Calculated properties

## SrY2Si2 (P4mm), on the lattice of SrSc2Si2
PBE results
remark: doubtful
D(E) averaged from about 0.2 eV below to about 0.2 eV above E_F: 0.364 states/eV per atom

## ZrGe2Si3N8 (C2)
PBEsol results
mean atomic volume: 11.0 A^3/atom

## hexagonal gallium(III) nitride
LDA results
mean atomic volume: 11.1 A^3/atom
experimental value: volume 11.52 Å³/atom (diffraction)

## Pt-Cd-Ga compound Pt3Cd3Ga2 (Pmm2), +1.6% uniaxial deformation along [001], cell otherwise fixed
r2SCAN+rVV10 results
theoretical bandgap energy: 0.00 eV

## silver copper antimonide (AgCu2Sb) (P3m1), uniaxially strained by -0.75% along [11-20]
LDA results
D(E) averaged from about 0.4 eV below to about 0.4 eV above E_F: 0.362 states/eV per atom

## rock-salt tantalum monocarbide
PBEsol results
mean atomic volume: 11.0 A^3/atom
experimental value: volume 11.04 Å³/atom (diffraction)

## lead hafnium niobium oxide (Pb2HfNbO6) (P4mm)
SevenNet-l3i5 (machine-learned potential) results
remark: without LO-TO splitting
highest-frequency Γ mode without LO–TO splitting: 672 cm⁻¹

## molybdenum rhenium sulfide (MoReS4) (Pm), +3% (001) biaxial strain
PBE+D3(BJ) results
ΔE vs. the undeformed cell: 15.54 meV/atom
average in-plane stress (σ_xx + σ_yy)/2 (tensile > 0): 4.291 GPa

## ordered Sn2.5Ge0.5Pb2 (Imm2)
PBE results
D(E) averaged from about 0.2 eV below to about 0.2 eV above E_F: 0.194 states/eV per atom

## ordered In0.75Ga0.25As0.5P0.5 (R3m)
PET-OMAD-S (machine-learned potential) results
formation enthalpy: -0.21 eV/atom

## Ta5VC3N3 (Imm2)
PBEsol results
formation enthalpy: -0.75 eV/atom

## ordered Mo0.5W0.5S2 (P-6m2), +0.8% (0001) biaxial strain
optB88-vdW results
electron band mass: 0.69 m_0

## B1 lead(II) sulfide
PBEsol results
remark: without LO-TO splitting
highest-frequency Γ mode without LO–TO splitting: 74 cm⁻¹
experimental value: highest zone-centre phonon 65 cm⁻¹ (at 300 K)

## ordered In0.125Al0.875P (R3m)
PBEsol results
electron band mass: 0.33 m_0

## AsCl2Cu3P2 (Fmm2)
PET-OMAD-S (machine-learned potential) results
formation enthalpy: -0.08 eV/atom

## AsGa3P2 (P3m1), +1.6% (0001) biaxial strain
PBEsol results
direction-averaged hole mass m_h (harmonic mean): 0.185 m_0
ΔE vs. the undeformed cell: 5.737 meV/atom
average in-plane stress (σ_xx + σ_yy)/2 (tensile > 0): 2.776 GPa